Ta3Ru (space group Fm-3m); SCAN+rVV10; density of states N(E) averaged over approximately EF ± 0.2 eV: 0.580 states/eV per atom; avg. Fermi velocity vF: 5.433 10⁵ m/s
2H-SiC (space group P63mc); r²SCAN-L; calculated band gap Eg: 2.57 eV; vs measured: band gap = 3.33 eV (2H, indirect, exciton gap)
KAs4O6Br (space group P6/mmm); PBEsol (remark: without LO-TO splitting); highest Γ-point phonon frequency: 786 cm⁻¹
Sn3InAu4 (space group Pmm2); LDA; calculated band gap Eg: 0.00 eV
beta-MoB, +2.4% (100) biaxial strain; MACE-MPA-0 (machine-learned potential); mean atomic volume: 10.7 Å³ per atom; vs measured: unstrained MoB (I41/amd): volume = 10.23 Å³/atom (diffraction)
Nb4Mo3Pt (space group Pmmm), +4.5% biaxial strain in the (001) plane, other dimensions held; PBEsol; min. optical phonon freq. at Γ (imag. as negative): 47.35 cm⁻¹
CoN (space group F-43m), pressurized to 9 GPa; vdW-DF (remark: without LO-TO splitting); highest Γ-point phonon frequency: 609 cm⁻¹
Ba3GeS4O (space group R3m); HSE06; calculated minimum vertical band gap: 3.651 eV; vs measured: Ba3GeS4O (orthorhombic antiperovskite-type, Pca21): band gap = 3.63 eV (powder, diffuse reflectance spectroscopy)
Cd3BeSeTe3 (space group Cm); vdW-DF3-opt1; electron band mass: 0.10 mₑ
Mg2PN3 (space group Cmc2_1), uniaxial strain ∥ [001]: -0.5%; SCAN+rVV10; E_strained − E_unstrained: 0.175 meV atom⁻¹; uniaxial stress σ (positive in tension): -0.788 GPa
CuNa2AsS4 (space group I-42m), in the unit cell of Na2CuSbS4; PBEsol; min. optical phonon freq. at Γ (imag. as negative): 75.08 cm⁻¹
Sr2BaS3 (space group Immm); PBEsol; mean atomic volume: 28.3 Å³ per atom
Cu2NbTiSi4 (space group P4mm); WC; density of states N(E) averaged over approximately EF ± 0.2 eV: 0.229 states/eV per atom
L12 PtFe3, +1.2% (110) biaxial strain; PBEsol (remark: without LO-TO splitting); highest Γ-point phonon frequency: 287 cm⁻¹
LaYSbN2 (space group I4mm); MACE-MPA-0 (machine-learned potential) (remark: doubtful: it relaxed to a cell whose proportions differ from the given one's by over 8%); c11: 39.52 GPa; c12: 71.79 GPa; c13: 60.42 GPa; c33: 106.1 GPa; c44: -13.35 GPa
ZnSc3Ru2 (space group P4/mmm); PBEsol; enthalpy of formation: -0.52 eV/atom
Ga4CdSb4Te (space group R3m); PBEsol; c44: 22.87 GPa; Poisson's ratio (Hill): 0.272; vL (polycrystal): 3.849 km s⁻¹; transverse sound velocity vt of the polycrystalline aggregate: 2.155 km s⁻¹; θD from elastic constants: 230.8 K
AlAu2Zr (space group Fm-3m); PBEsol; mean atomic volume: 17.7 Å³ per atom
GaB2As3 (space group P3m1); HISS; calculated band gap Eg: 1.07 eV
NbHfAgO5 (space group C2/c); PBEsol; mean clamped-ion dielectric constant: 4.406; orientationally averaged refractive index in the long-wavelength limit: 2.099
Au2GeSiS4 (space group Fmm2); SCAN; mean atomic volume: 20.9 Å³ per atom
AuBa2 (space group R-3m); PET-OMAD-S (machine-learned potential); shear modulus (VRH average): 6.00 GPa; Hill-averaged Young's modulus: 15.53 GPa; c11: 21.13 GPa; c12: 10.41 GPa; c13: 8.20 GPa; c33: 18.33 GPa
Zn2Ti6As (space group P-62m); HSE06 (remark: doubtful: it includes the strain energy of another functional's geometry); enthalpy of formation: -0.37 eV/atom
GaHg2CuS4 (space group I-42m); MS1 (remark: doubtful: the gap is so narrow that the bands may be crossed or inverted); calculated minimum vertical band gap: 0.132 eV
IrPt3Rh4 (space group R-3m); MACE-MPA-0 (machine-learned potential); θD from elastic constants: 363.5 K
Nb4Mo (space group I4/m), +0.5% biaxial strain in the (001) plane; r2SCAN; min. optical phonon freq. at Γ (imag. as negative): 161.8 cm⁻¹
Pd2GeSi (space group Pmc2_1); HSE12+SOC; density of states N(E) averaged over approximately EF ± 0.2 eV: 0.216 states/eV per atom
PbGe3O8 (space group Cmmm); LDA (remark: without LO-TO splitting); highest Γ-point phonon frequency: 808 cm⁻¹
BaCa3Se4 (space group P4/mmm), at 2 GPa; r2SCAN; mean atomic volume: 28.1 Å³ per atom
Zn2CdSTeSe (space group C2); PBEsol+D3 (remark: doubtful: it includes the strain energy of another functional's geometry); enthalpy of formation: -0.55 eV/atom
CdPbBr2I2 (space group C2/m); r²SCAN+D3(BJ); mean atomic volume: 36.1 Å³ per atom
SeOCl2 (space group P2_1/m); DD-r²SCANH; calculated band gap Eg: 5.42 eV